DFT results

PBEsol predicts that a Pd_Sn[0] center in FePd9Sn2 [No. 123] (cell size N_atoms = 24) has a DOS near E_F (about ±0.4 eV) of 0.820 states/eV per atom, an electron spin polarization in an energy window around E_F of -11.53 %, a total magnetic moment per cell of 8.65 μ_B and a maximum atom-resolved spin moment of 3.358 μ_B.
optB86b-vdW predicts that an Ag_Ni[0] center (4-fold site) in AgNi5Te8 [No. 119] (cell size N_atoms = 28) has a DOS near E_F (about ±0.4 eV) of 0.628 states/eV per atom.
LDA predicts that K3Mn2O8 [No. 166] has a DOS near E_F (about ±0.4 eV) of 0.515 states/eV per atom, an electron spin polarization in an energy window around E_F of 40.91 % and a maximum atom-resolved spin moment of 0.365 μ_B.
r2SCAN+SOC gives a Vac_Zr[0] center in Zr3TiNb3N8 [No. 166] (cell size N_atoms = 30) a DOS near E_F (about ±0.4 eV) of 0.263 states/eV per atom.
HLE17 predicts that ZrTi2Fe3 [No. 123] (remark: doubtful) has a DOS near E_F (about ±0.4 eV) of 0.613 states/eV per atom.
As measured, TaCo2Al (Fm-3m) has an ordered moment of 0.75 μB (for Co). r2SCAN predicts that TaCo2Al [Fm-3m] has a DOS near E_F (about ±0.4 eV) of 0.209 states/eV per atom and a maximum atom-resolved spin moment of 1.167 μ_B.
TASK predicts that Ca2Pt3AgGe4 [No. 115] has a DOS near E_F (about ±0.4 eV) of 0.378 states/eV per atom.
LDA gives Mg2RuGa3 [No. 166] a DOS near E_F (about ±0.4 eV) of 0.398 states/eV per atom.
HSE06 predicts that vanadium at the Sn position in cubic Nb3Sn (substitution level 1/8) has a DOS near E_F (about ±0.4 eV) of 0.837 states/eV per atom.
r2SCAN predicts that an Al_Ga center in LaPd2Ga [No. 166] (substitution level 1/8) has a DOS near E_F (about ±0.4 eV) of 0.531 states/eV per atom.
MS-PBEl gives a Sn_Co[0] center (10-fold site) in HfCoSn [No. 190] (cell size N_atoms = 36) a DOS near E_F (about ±0.4 eV) of 0.411 states/eV per atom.
HSE06 gives Zr3Co2Cu3 [No. 157] a DOS near E_F (about ±0.4 eV) of 0.649 states/eV per atom.